Simulation summary

Experimentally, SnSe (Pnma) has a band gap of 0.94 eV (orthorhombic Pnma layered, powder, 300 K, diffuse reflectance). Within HSE06+D3, alpha-SnSe in Pnma is found to have a calculated band gap E_g of 0.81 eV.
In experiments on PrAlO3 (R-3c), the volume is 10.78 Å³/atom (diffraction). PrAlO3 in R-3c was studied in rev-vdW-DF2, where its cell volume per atom equals 10.8 Å^3/atom.
Measurements on Sb5O7I (P21/c) find an optical gap of 3.3 eV (2MC, single crystal, 298 K, optical absorption edge). α-Sb₅O₇I was studied in vdW-DF-cx, where its calculated band gap E_g equals 2.44 eV.
In the lab, Fe3Si (Fm-3m) shows a formation enthalpy of -93.8 kJ/mol (298 K). cubic Fe₃Si (iron silicide) in Fm3̄m was studied in PBE0, where its formation enthalpy equals -0.13 eV atom⁻¹.
When KInSe2 (C2/c) is measured, the optical gap is 2.71 eV (at an unstated temperature, from a Tauc plot of absorption, on a film). KInSe2 in C2/c (on the r2SCAN+rVV10 structure) was studied in r2SCANh, where its calculated band gap E_g equals 2.64 eV.
In experiments on CuI (F-43m), the longitudinal speed of sound is 2.797 km/s (zincblende, single crystal, 300 K, Hill average of single-crystal constants, ultrasonic pulse) and the Debye temperature is 181 K (zincblende). Within optB86b-vdW, marshite (CuI) is found to have a longitudinal sound velocity of 3.29 km s⁻¹, a S-wave velocity V_S of 1.56 km s⁻¹ and a Debye temperature (Θ_D) of 171 K.
spinel ZnGa₂O₄ (r2SCAN-optimized structure) was studied in evGW0, where its calculated direct gap E_g^dir equals 5.53 eV.
In experiments on FeSi (P213), a = 4.486 Å (B20 cubic chiral, single crystal, 300 K, single-crystal X-ray diffraction). epsilon-FeSi was studied in vdW-DF-cx, where its unit-cell parameter a equals 4.418 Å.
Measurements on TiSe2 (P-3m1) find a C33 of 39 GPa, a C44 of 14.3 GPa (trigonal, single crystal, inelastic neutron scattering) and a C66 of 39 GPa (trigonal, single crystal, inelastic neutron scattering). Within SCAN, 1T-TiSe2 in P-3m1 is found to have an elastic stiffness coefficient c33 of 26.1 GPa, an elastic stiffness coefficient c44 of 8.2 GPa and an elastic stiffness coefficient c66 of 44.0 GPa.
In the lab, V2O5 (Pmmn) shows a = 11.51, c = 4.37 Å (single crystal, on the paper's own axes). Within SCAN, alpha-V2O5 in Pmmn is found to have a unit-cell parameter a of 3.538 Å, a cell length b of 11.522 Å and a cell length c of 4.303 Å.
layered LiVO₂ was studied in PBE0, where its calculated direct gap E_g^dir equals 3.84 eV.
As measured, BeS (F-43m) has a cohesive energy of 4.27 eV per atom (heats of formation). Within AFQMC, B3 BeS (r2SCAN-optimized structure) is found to have an atomisation energy per atom of 4.59 eV atom⁻¹.
Within rVV10, orthorhombic Mo₂C (molybdenum carbide) in Pbcn is found to have a cell volume per atom of 12.8 Å^3/atom.
Experimentally, Ba3V2O8 (R-3m) has a band gap of 3.8 eV (powder, diffuse reflectance). Within MS2, rhombohedral Ba₃V₂O₈ (barium vanadium oxide) in R3̄m is found to have a calculated band gap E_g of 4.12 eV.
In the lab, Ti2Ga (P63/mmc) shows a formation enthalpy of -117 kJ/mol (give or take 0.015, by high-temperature direct synthesis calorimetry). Ti2Ga in P63/mmc was studied in BEEF-vdW, where its formation enthalpy equals -0.38 eV atom⁻¹.
Experimentally, Mg48Si34O85(OH)62 (Pm) has a formation enthalpy of -71425 kJ/mol (antigorite, 298.15 K). Mg48Si34O85(OH)62 in Pm was studied in PBE+D3 (remark: it relaxed far from the starting structure), where its formation enthalpy equals -2.31 eV atom⁻¹.
Measurements on ErPt3 (Pm-3m) find a volume of 16.63 Å³/atom (diffraction). Within BEEF-vdW, cubic Er-Pt compound ErPt₃ in Pm3̄m is found to have a cell volume per atom of 17.6 Å^3/atom.
As measured, MgB2 (P6/mmm) has a Debye temperature of 965 K (polycrystal, calorimetric). AlB2-type MgB₂ in P6/mmm was studied in PBE+D3, where its longitudinal sound velocity equals 11.0 km s⁻¹, its S-wave velocity V_S equals 6.87 km s⁻¹ and its Debye temperature (Θ_D) equals 1047 K.
Experiment gives K2Se (Fm-3m) a volume of 37.69 Å³/atom (diffraction). Within r2SCAN meta-GGA, antifluorite K₂Se is found to have a cell volume per atom of 37.7 Å^3/atom.
When MnBr2 (P-3m1) is measured, the ordered moment is 5 μB (trigonal, for Mn, 1.35 K). trigonal MnBr₂ (manganese bromide) in P3̄m1 was studied in revPBE+D3 (remark: D3 may have made this false), where its m_spin(Mn) equals 4.38 μB.
Experiment gives YAl2 (Fd-3m) a formation enthalpy of -151 kJ/mol (298 K). C15 YAl₂ was studied in HSEsol, where its formation enthalpy equals -0.61 eV atom⁻¹.
Within rVV10, Ta5Ge3 in I4/mcm is found to have a formation enthalpy of -0.27 eV atom⁻¹.
Measurements on Mg2GeSe4 (Pnma) find a band gap of 2.02 eV (orthorhombic, single crystal). orthorhombic Mg₂GeSe₄ in Pnma (r2SCAN-optimized structure) was studied in HSE06 hybrid DFT, where its calculated band gap E_g equals 2.43 eV.
In the lab, Pb4V2O4(Se2O5)(SeO3)4 (Fdd2) shows a volume of 15.07 Å³/atom (296 K, diffraction). Pb4V2O4(Se2O5)(SeO3)4 in Fdd2 was studied in BLYP, where its cell volume per atom equals 17.8 Å^3/atom.